First-principles data

Hg4Zn2S3Se3 [P3m1] was studied in CAM-B3LYP, where its calculated Eg equals 2.90 eV.

Within PBEsol, LiBaInSb2 [I-4m2] is found to have a cell volume per atom of 29.1 Å^3/atom.

Within LDA, RbMgBi [P4/nmm] (-2.25% biaxial strain in the (110) plane) is found to have an E_strained − E_unstrained of 5.857 meV per atom and a mean in-plane normal stress in the tension-positive convention of -1.321 GPa.

3R-TaSe2 [R3m] (at 2 GPa) was studied in HSE06+D3(BJ), where its lowest zone-center optical phonon frequency (negative if imaginary) equals 154.9 cm^-1.

Within PBEsol, Rh5Pb3 [Cmmm] is found to have a K0 of 172 GPa.

AlAu2Cu9 [P-3m1] was studied in HSE06, where its formation enthalpy equals -0.09 eV/atom.

HfZrS4 [C2/c] was studied in rVV10 (remark: without LO-TO splitting), where its highest Γ-point phonon frequency equals 317 cm^-1.

Within PBEsol+D3, GaPO4 [I-4] (+1.5% uniaxial strain along [110]) is found to have a cell volume per atom of 13.6 Å^3/atom. Experiment gives unstrained GaPO4 (P3121) a volume of 12.74 Å³/atom (293 K, diffraction).

LuYTl2Te3S [Pm] was studied in PBEsol, where its cell volume per atom equals 30.7 Å^3/atom.

Ta4CuAl3 [P3m1] was studied in HSE06, where its DOS near EF (about ±0.2 eV) equals 0.588 states/eV per atom.

Within PET-OMat-S+D3(BJ) (machine-learned potential), Zn2SiO4 [I-42m] (at 12 GPa) is found to have a cell volume per atom of 11.3 Å^3/atom. In experiments on Zn2SiO4 (R-3) at ambient pressure, the volume is 12.42 Å³/atom (diffraction).

Within r²SCAN, Sc2SnC [R-3m] is found to have a DOS near EF (about ±0.2 eV) of 0.344 states/eV per atom, a Fermi velocity averaged over the Fermi surface of 5.503 10⁵ m/s, a Drude plasma energy ħω_p averaged over directions of 4.764 eV, a direction-averaged resistivity scaling figure of merit (ρ0λ) of 17.78 10⁻¹⁶ Ω m² and a (ρλ)_ab of 13.49 10⁻¹⁶ Ω m².

Within r²SCAN, Rh4GaAlSn2 [Pmmm] (on the lattice of Co4GaAlSn2) is found to have a DOS near EF (about ±0.2 eV) of 0.679 states/eV per atom.

Within HSEsol, In2BiSbSe4 [P2/m] (+1.6% biaxial strain in the (001) plane) is found to have a calculated Eg of 0.00 eV.

Sc4InAl [P-6m2] was studied in BEEF-vdW, where its second-order elastic constant C33 equals 132.6 GPa, its second-order elastic constant C44 equals 43.92 GPa, its Poisson's ratio νH in the Hill approximation equals 0.245, its longitudinal wave velocity of the polycrystalline aggregate equals 5.559 km/s, its polycrystalline transverse sound velocity equals 3.232 km/s and its Debye temperature (elastic) equals 379.4 K.

Within HISS+SOC, GaAl4As2N3 [C2] is found to have a calculated Eg of 2.10 eV.